Computed values

At the Boltzmann transport with scattering in proportion to the density of states (r2SCAN's bands fitted to HSE06's, with spin-orbit coupling) level, Cs2NiTe2 in Pnnm shows a thermopower at 600 K for electron doping of 10²¹ cm⁻³ in the DOS scattering model of -145 μV/K and a p-type Seebeck coefficient S (p = 10²¹ cm⁻³, T = 600 K, τ⁻¹ ∝ DOS) of 29 μV/K.

At the r2SCAN+rVV10 level, ordered Hg$_{0.5}$Cd$_{0.25}$Zn$_{0.25}$Te in No. 111 shows a mean atomic volume of 33 Å³ per atom.

At the r2SCAN+U level, K$_4$NaCaNi$_6$O$_{12}$ in No. 1 shows a mean atomic volume of 14 Å³ per atom.

At the r2SCAN, with independent particles level, AgIn$_5$ in No. 123 shows a k (film, λ = 193 nm) of 1.66 and a film n at 193 nm of 0.26.

According to DFT (r2SCAN), orthorhombic zinc silicon nitride has a formation energy per atom of -1.0 eV atom⁻¹.

According to hybrid DFT (HSE06), CsSn$_2$I$_5$ in No. 65 has a computed smallest direct gap of 1.13 eV and a computed E$_{gap}$ with SO coupling of 0.92 eV.

According to vdW-DF3-opt2, tiemannite (mercury(II) selenide) has a mean atomic volume of 30 Å³ per atom. Experimentally, it has a volume of 28.15 Å³/atom (diffraction).

At the r2SCAN+U level, ordered La$_2$NiHf$_{0.5}$Ti$_{0.5}$O$_6$ in No. 2 shows a crystallographic density D$_x$ of 7.16 g cm⁻³ and a formation energy ΔE$_{cp}$ relative to the most competing phases of 18 meV/atom.

At the hybrid DFT (HSE06) level, MnAlSi in No. 43 shows a computed bandgap energy of 0.3 eV.

According to hybrid DFT (HSE06), Be2NOF5 in P212121 has a computed bandgap energy of 5.6 eV.

According to hybrid DFT (HSE06), Au6SnGe3Si6P12 in R3m (temperature: 300) has a lattice thermal conductivity along the c axis at room temperature (BTE, HSE06) of 0.61 W/(m K).

At the r2SCAN+rVV10 level, B4O3N2 in P1 shows a computed bandgap energy of 5.3 eV.